DFT results

GGA-PBEsol gives Nb<sub>6</sub>InSn (P-4m2, #115) (2/2 SL) (remark: doubtful: the average over energy may be far from the value at the Fermi level itself, and can even change the other way) a density of states within about 0.4 eV of the Fermi energy of 1.225 states/eV per atom.
SevenNet-0 (machine-learned potential) gives MnZnMo<sub>2</sub>O<sub>8</sub> (P-1, #2) (2/2 SL) a bulk modulus B<sub>0</sub> of 110 GPa.
r²SCAN gives hexagonal delafossite ScCuO<sub>2</sub> a volume of 12.8 Å³/atom. As measured, it has a volume of 12.79 Å³/atom (250 K, diffraction).
HSE predicts that LaAgO2 (P2/c) has a volume of 18.3 Å³/atom.
TM gives Zr2Ti2IrCu (Pmm2) (2 + 2 superlattice) a calculated energy gap of 0.00 eV.
GGA-PBEsol gives Na<sub>2</sub>SrSe<sub>2</sub> (P-3m1, #164) a volume of 27.2 Å³/atom.
HSE gives ordered In<sub>0.5</sub>Ga<sub>0.5</sub>P (P-42<sub>1</sub>m, #113) (2/2 SL) a crystallographic density D<sub>x</sub> of 4.242 g cm⁻³, a mean nearest-neighbor separation of 2.402 Å, an a of 6.915 Å, a lattice parameter c of 8.071 Å, an average nearest-neighbor distance around In (CN = 4) of 2.551 Å and an average nearest-neighbor distance around Ga (CN = 4) of 2.383 Å.
PET-OMAD-S (machine-learned potential) predicts that ordered MgAgAs<sub>0.5</sub>P<sub>0.5</sub> (P4/nmm, #129) (2/2 SL) has a single-crystal elastic constant C44 of 27.52 GPa, a VRH Poisson's ratio of 0.323, a longitudinal sound velocity v<sub>l</sub> (polycrystalline) of 4.537 km/s, a polycrystalline shear wave velocity of 2.322 km/s and an elastic Debye temperature θ<sub>D</sub> of 295.8 K.
GGA-PBEsol gives Rb<sub>2</sub>MnBr<sub>2</sub>Cl<sub>2</sub> (I4/mmm, #139) (1/1 SL) (remark: not the ground state) a volume of 30.1 Å³/atom.
r²SCAN gives TiWCoCu (Pm, #6) a density of states within about 0.4 eV of the Fermi energy of 0.604 states/eV per atom and a spin polarization near E<sub>F</sub> of -6.75 %.
r²SCAN gives BaSrGa6Al2 (P4mm) (1 + 1 superlattice) a crystallographic density D<sub>x</sub> of 5.253 g cm⁻³, a mean nearest-neighbor separation of 2.785 Å, an a of 4.544 Å, a lattice parameter c of 10.67 Å, an average nearest-neighbor distance around Ba (CN = 16) of 3.502 Å and an average nearest-neighbor distance around Sr (CN = 16) of 3.469 Å.
WC predicts that ordered Ta<sub>0.5</sub>Nb<sub>0.5</sub>B<sub>2</sub> (P6/mmm, #191) (1/1 SL) has a density of states within about 0.4 eV of the Fermi energy of 0.328 states/eV per atom.
MS0 gives Fe<sub>2</sub>PtPdSiGe (P4mm, #99) (1/1 SL) a volume of 13.3 Å³/atom.
r²SCAN gives YGaSiGe (P4/mmm, #123) (1/1 SL) a crystallographic density D<sub>x</sub> of 5.671 g cm⁻³, a mean nearest-neighbor separation of 2.919 Å, an a of 4.236 Å, a lattice parameter c of 8.462 Å, an average nearest-neighbor distance around Ge (CN = 12) of 3.051 Å and an average nearest-neighbor distance around Si (CN = 12) of 2.940 Å.
HSE predicts that CdHgSeS (R3m) (1 + 1 superlattice) has a density of states within about 0.4 eV of the Fermi energy of 0.288 states/eV per atom and a highest Gamma-point phonon wavenumber of the calculated cell of 208.4 1/cm.
PBEsol+SOC gives Gd<sub>2</sub>MoO<sub>2</sub> (I4/mmm, #139) a calculated energy gap of 0.00 eV.